With PET-OMat-S+D3(BJ) (machine-learned potential), we obtain for Y₂S₂BrI (Pmm2) an energy of formation of -2.14 eV per atom.
With SevenNet-0 (machine-learned potential), we obtain for MgTaIrZn intermetallic (F4̄3m) a longitudinal speed of sound in a polycrystal of 3.998 km/s, a transverse speed of sound in a polycrystal of 1.329 km/s and an elastic Debye temperature of 178.3 K.
With MN15-L, we obtain for scandium aluminate (R3̄c) a hole mass (harmonic mean over directions) of 0.910 m_e.
With AM05+SOC, we obtain for ZrZnCu (P-6m2) (on the lattice of ZrAuCu) a density of states within about 0.2 eV of the Fermi level of 0.608 states/eV per atom and a mean Fermi velocity of 4.085 10⁵ m/s.
With r2SCAN+D3(BJ), we obtain for calcium fluoride (Fm3̄m) (+3% biaxial strain in the (110) plane, other dimensions held) an energy relative to the unstrained cell of 14.57 meV/atom and a mean in-plane stress, positive in tension of 5.451 GPa.
With optB88-vdW, we obtain for the lithium cadmium tin bromide Li₂CdSnBr₆ (R3) a volume of 28.0 Å³ per atom.
Calculations on the titanium tantalum gallium carbide TiTaGaC (P3̄m1) (-1.5% biaxial strain in the (0001) plane) with HISS yield a density of states within about 0.2 eV of the Fermi level of 0.197 states/eV per atom, an energy relative to the unstrained cell of 8.814 meV/atom and a mean in-plane stress, positive in tension of -7.110 GPa.
Calculations on NbTi₃CN₃ (P3m1) with PET-OMat-S (machine-learned potential) yield a shear modulus (Hill average) of 135.8 GPa, a Young's modulus (Hill average) of 344.8 GPa, an elastic constant C11 of 460.0 GPa, an elastic constant C12 of 125.4 GPa, an elastic constant C13 of 107.1 GPa and an elastic constant C33 of 668.9 GPa.
With HISS+SOC, we obtain for Cd₄Zn₂Se₅Te (P3m1) (at 0.5 GPa) a calculated band gap of 0.78 eV.
With rVV10, we obtain for vanadium pentasulfide (P2₁/m) (+0.5% biaxial strain in the (001) plane) (remark: without LO-TO splitting) a top optical phonon of 530 cm⁻¹.
With r2SCAN+rVV10, we obtain for VS2 (Pa-3) (on the lattice of MnS2) a net moment of 1.00 μB per atom.
Calculations on TiSiC₂ (P4̄m2) (-1% uniaxial strain along [110]) with PET-MAD-S 1.6 (machine-learned potential) yield an energy relative to the unstrained cell of 0.431 meV/atom and a uniaxial stress, positive in tension of -1.241 GPa.
With SevenNet-l3i5 (machine-learned potential), we obtain for the tantalum copper germanide TaCuGe (P4/nmm) a volume of 14.9 Å³ per atom.
Calculations on the vanadium rhodium silicide V₆RhSi (Pm3̄) with MS-B86bl yield a density of states within about 0.2 eV of the Fermi level of 1.115 states/eV per atom.
With DFT (PBEsol), we obtain for BaRaCaSeO₆ (F4̄3m) (on the lattice of BaRaCaTeO6) a static permittivity of 23.6.
With DFT (r2SCAN), we obtain for InAl₃N₂P₂ (P3m1) an energy of formation of -0.53 eV per atom.
Calculations on Mg₂Hg₄Se₅S (Cm) (+1.5% biaxial strain in the (100) plane, other dimensions held) with DFT (r2SCAN) yield an energy relative to the unstrained cell of 4.250 meV/atom and a mean in-plane stress, positive in tension of 1.589 GPa.
Calculations on the calcium tin sulfide CaSnS₂ (P4/mmm) with DFT (LDA) (remark: without LO-TO splitting) yield a top optical phonon of 236 cm⁻¹.
With DFT (r2SCAN), we obtain for Mo2AlRh (Pmm2) a volume of 14.8 Å³ per atom.
Calculations on Rh₃PtGa₂ intermetallic (P2/m) (+1% biaxial strain in the (001) plane) with DFT (PBEsol) yield a volume of 13.9 Å³ per atom.
Calculations on TiNbZn intermetallic (Imm2) (on the lattice of TiNbAl) with DFT (PBEsol) yield a density of states within about 0.2 eV of the Fermi level of 0.738 states/eV per atom, a mean Fermi velocity of 3.402 10⁵ m/s, a Drude plasma energy (mean over directions) of 3.864 eV and a resistivity times mean free path, ρλ (mean over directions) of 12.84 10⁻¹⁶ Ω m².
Calculations on La3YO8 (Cm) with DFT (PBEsol) yield a static permittivity of 15.5.
Calculations on orthorhombic tridymite (SiO2) (C2221) (-1% biaxial strain in the (001) plane) with DFT (LDA) yield a calculated smallest direct gap of 5.829 eV. As measured, unstrained SiO2 (P42/mnm) has an optical gap of 8.75 eV (single crystal, 290 K, optical absorption threshold).
Calculations on Ir₂PdMg₃ intermetallic (Cmmm) with r2SCAN+rVV10 yield a calculated band gap of 0.00 eV.
Calculations on zinc titanium nitride (I4̄2d) with SG4 yield a hole mass (harmonic mean over directions) of 0.938 m_e.
Calculations on Ti6AgGe (P-6m2) with DFT (r2SCAN) yield a density of 5.907 g/cm³, a mean distance to the nearest neighbour of 2.806 Å, a lattice constant a of 5.692 Å, a lattice constant c of 4.686 Å and a mean distance from the Ge site to its 12 nearest neighbours of 2.838 Å.
Calculations on Sn₅SiC₆ (Cm) with hybrid DFT (HSE06) yield an energy of formation of 0.89 eV per atom.
With DFT (r2SCAN), we obtain for GeNi₃Si₂ (P4mm) a resistivity times mean free path, ρλ (along c) of 11.83 10⁻¹⁶ Ω m².
With DFT (r2SCAN), we obtain for Mg₂Zn₄SeS₄Te (P3) a volume of 22.5 Å³ per atom.
Calculations on the scandium indium nitride Sc₅InN₆ (P2/m) with hybrid DFT (HSE06) yield a volume of 11.5 Å³ per atom.
Calculations on BaFCl (P4/nmm) (on the lattice of EuFCl) with PET-OMat-S (machine-learned potential) (remark: without LO-TO splitting) yield a top optical phonon of 342 cm⁻¹.
With DFT (r2SCAN), we obtain for Ba₂ZnAu intermetallic (P3m1) (remark: doubtful) a mean Fermi velocity of 2.433 10⁵ m/s.